trigonal TaLaSiO6 (P312, #149) was studied in DFT (r2SCAN), where its static permittivity equals 21.0.
monoclinic Cr2YSe4 (C2/m, #12) was studied in hybrid DFT (HSE06), where its largest atomic moment equals 3.36 μB, its magnetisation equals 0.50 T and its lead of parallel spins over the best other order equals 23 meV per magnetic atom.
Ba2HgP2 (P4/mbm) was studied in DFT (r2SCAN), where its net moment equals 0.00 μB per atom.
Within DFT (LDA), LuY2BeB5 (Amm2) (compare: mixture) is found to have a volume in LDA of 11.82 Å³ per atom and a formation energy in LDA of -0.523 eV per atom.
hexagonal CdPdRa (P-62m, #189) was studied in DFT (PBE), where its volume equals 29.4 Å³ per atom.
trigonal NbCa2ON2 (P-3m1, #164) was studied in r²SCAN+rVV10, where its density equals 4.83 g/cm³, its energy above competing phases equals 33 meV/atom, its cohesive energy equals 5.97 eV/atom and its states at Fermi level equals 0.29 per eV per atom.
Within hybrid DFT (HSE06), BiCuW2O8 (P-1) is found to have an energy of formation of -1.72 eV per atom.
cubic Pt2Ba (Fd-3m, #227) was studied in time-dependent r²SCAN, where its main peak of electron energy loss by TDDFT equals 28.6 eV.
orthorhombic ZrSBr (Pmmn, #59) (wavelength: 633, thickness: 10) was studied in r²SCAN+rVV10, where its least plasma energy over polarisations equals 0.59 eV, its width of the clear window above the lowest plasmon equals 0.29 eV, its reflectance at 633 nm equals 40 %, its plasmonic quality −ε1/ε2 at 633 nm equals 0.00, its lightness L* equals 60 and its redness a* equals 20.
trigonal AuSe2 (P-3m1, #164) was studied in r²SCAN+rVV10, from the Fermi surface, where its mean plasma frequency equals 7.81 eV.
tetragonal Sn4Mg4Sr (P4/mmm, #123) was studied in DFT (r2SCAN), where its highest vibration at Γ, without the longitudinal shift equals 231 cm⁻¹, its lowest optical vibration equals 54 cm⁻¹ and its frequency of Sr in step with its own copies equals 75 cm⁻¹.
rhombohedral NbLiS2 (R3m, #160) was studied in DFT (r2SCAN), where its volume equals 15.9 Å³ per atom. Experiment gives NbLiS2 (P63/mmc) a volume of 15.49 Å³/atom (diffraction).